Simulation summary

* BNi2O6Ta (space group Pnma): r2SCAN+U B0 197 GPa
* Cu-Au compound Cu3Au (space group I4/mmm): r2SCAN meta-GGA B0 161 GPa [experiment: Cu3Au (Pm-3m): bulk modulus = 152 GPa]
* Al2GeO6Sr (space group C2/m): r2SCAN meta-GGA crystal density 4.20 g/cm3, energy relative to competing phases 50 meV/atom, crystal binding energy relative to isolated atoms 5.86 eV/atom
* BPON2 (space group P21): r2SCAN meta-GGA net spin moment 0.00 μB per atom
* Sc-Ni compound ScNi (space group Pm-3m), (110) surface, treated as non-magnetic: r2SCAN meta-GGA workfunction 3.58 eV
* AsSc2Se (space group P63/mmc), spin-orbit: if heavy: r2SCAN meta-GGA phonon-limited resistivity at 300 K along the most conductive direction (r2SCAN, with any spin-orbit correction) 19.99 micro-ohm cm, resistivity anisotropy ρ_max/ρ_min (r2SCAN, with any spin-orbit correction) 3.84, electrical resistivity due to phonon scattering at 77 K in the Ziman approximation, using r2SCAN with any correction for spin-orbit interaction 2.99 micro-ohm cm, temperature coefficient of the phonon-limited resistivity at 300 K (r2SCAN, with any spin-orbit correction) 0.381 % per K, electron transport relaxation time τtr at 300 K (Drude model, r2SCAN, incl. any SOC correction) 14.1 fs, plasma frequency ωp (r²SCAN, with any spin-orbit correction) 3.61 eV
* B2O6PRb (space group Pna21), temperature: 300: r2SCAN meta-GGA lattice thermal conductivity along [001] at 300 K obtained by solving the BTE with r2SCAN force constants 3.07 W/m-K
* BiFe2SbO6 (space group R3): r2SCAN+U, with HSE06's ε∞ maximum electromechanical coupling coefficient k_t² 50.1 %, piezoelectric voltage coefficient g33 along the direction of its maximum 199.1 mV m/N, maximum energy harvesting figure of merit e31,f²/ε 58.0 GPa, k²_max (thickness-shear mode) 72.0 %